formula; space group; system; functional; remark; result; experiment
HgBi2; P6/mmm; -; LDA; -; θD from the mean sound velocity 119.1 K; -
PdCu7In4; P-3m1; +1% uniaxial strain along [11-20]; PBEsol; -; strain averaged over the two transverse directions -0.414 %; -
cubic RbCdF3; Pm-3m; +2.25% shear strain between [001] and [110]; PBEsol; -; electron effective mass 0.42 mₑ; -
Ti; Fm-3m; -; EAM (force field); -; "Voigt–Reuss–Hill shear modulus 34.04 GPa; Hill-averaged Young's modulus 91.57 GPa; elastic modulus C11 119.9 GPa; elastic modulus C12 87.86 GPa; elastic modulus C44 56.02 GPa"; "Ti (hcp, P63/mmc): Young's modulus 110 GPa; Ti (phase not stated): shear modulus 44 GPa (listed as C44 of isotropic polycrystal)"
MgLiP; Pnma; -; PBEsol; -; harmonic average of the effective mass of holes over crystal directions 0.325 mₑ; -
Ti3NbSi8; Cm; -; PBEsol; -; enthalpy of formation -0.62 eV/atom; -
B2 NiAl; Pm-3m; -1.6% biaxial strain in the (110) plane; PBEsol; without LO-TO splitting; highest phonon wavenumber at q = 0 (without LO–TO splitting) 336 cm⁻¹; -
In2PAs; Pmn21; sheared by +1.5% between the [010] and [001] axes; r2SCAN; -; "strain energy 0.492 meV atom⁻¹; σ_shear 0.387 GPa"; -
SrPbHfTiO6; I-4; +1% (100) biaxial strain; PBE; -; average volume per atom 13.4 Å^3/atom; -
Mg3Al2O6; R3m; +1.6% (0001) biaxial strain; PBEsol; -; "lattice parameter a 3.199 Å; unit cell dimension c 39.97 Å; mass per unit volume 3.135 g/cm^3; mean nearest-neighbor separation 1.931 Å; shortest O–X distance (X in the first shell) 1.847 Å; distance from oxygen to the furthest atom in its first coordination sphere 2.057 Å"; -
galena (PbS); -; +2.4% [001] uniaxial strain; rev-vdW-DF2; -; theoretical lowest direct band-gap energy E_dir 0.444 eV; unstrained PbS (rocksalt, Fm-3m): smallest direct gap 0.41 eV (300 K)
SnSe2; I-42d; -; PBE; -; average volume per atom 34.5 Å^3/atom; SnSe2 (P-3m1): volume 25.73 Å³/atom (diffraction)
K2CuSb; Cmcm; +2% (001) biaxial strain; r2SCAN; -; "lattice parameter a 10.76 Å; b-axis length 8.054 Å; unit cell dimension c 6.132 Å; mass per unit volume 3.293 g/cm^3; mean nearest-neighbor separation 3.056 Å; shortest Sb–X distance (X in the first shell) 2.507 Å"; -
fcc Au; -; -; PBE; -; "elastic modulus C44 29.33 GPa; VRH Poisson's ratio 0.433; polycrystalline longitudinal sound velocity 3.080 km s⁻¹; isotropic aggregate VS 1.061 km s⁻¹; θD from the mean sound velocity 137.4 K"; C44 42 GPa (fcc, 298 K), Poisson's ratio 0.42 (fcc, as drawn), longitudinal speed of sound 3.24 km/s (293 K, hard drawn), transverse speed of sound 1.2 km/s (polycrystal, 295 K), Debye temperature 175 K (resistivity, electrical conductivity)
K2PtCl6-type Rb2MoCl6; -; -; PBE; -; "mass per unit volume 2.992 g/cm^3; mean nearest-neighbor separation 2.666 Å; lattice parameter a 10.21 Å; average Mo-site bond length (6 nearest neighbors) 2.396 Å"; a = 9.99 Å (K2PtCl6 type, X-ray powder diffraction)
Au2PdIn; Pmmm; -; PBEsol; doubtful: the k-mesh, or the interpolation on it, may be too coarse; "b-axis length 4.075 Å; unit cell dimension c 4.143 Å"; -
Ba3Sn2As4; P21/c; under uniaxial strain of +3.6% in the [001] direction, other dimensions fixed; PBEsol; -; harmonic average of the effective mass of holes over crystal directions 1.115 mₑ; -
1T-NbTe2; P-3m1; -; LDA; without LO-TO splitting; highest phonon wavenumber at q = 0 (without LO–TO splitting) 261 cm⁻¹; NbTe2 (monoclinic distorted 1T, C2/m): highest zone-centre phonon 254.1 cm⁻¹ (Raman spectroscopy)
Co7Ni; Pmm2; -1.5% (001) biaxial strain; LDA; -; magnetization M 1.51 μ_B/atom; -
TaVCN; P3m1; -; PBEsol; -; "mass per unit volume 10.84 g/cm^3; mean nearest-neighbor separation 2.128 Å; lattice parameter a 2.884 Å; unit cell dimension c 5.483 Å; average V-site bond length (6 nearest neighbors) 2.108 Å"; -
MoP; P63/mmc; -; PBEsol; -; enthalpy of formation -0.74 eV/atom; -
β-SiC; -; +4.5% (001) biaxial strain; GFN1-xTB (tight binding); -; average volume per atom 11.8 Å^3/atom; unstrained SiC (F-43m): volume 10.35 Å³/atom (diffraction)
SnGe7; Pmm2; -; PBE; -; enthalpy of formation 0.03 eV/atom; -
MoCrSi2; P21; +1.6% (100) biaxial strain; r2SCAN; -; "distance from chromium to the furthest atom in its first coordination sphere 2.980 Å; out-of-plane strain ε⊥ for the (100) orientation -1.098 %"; -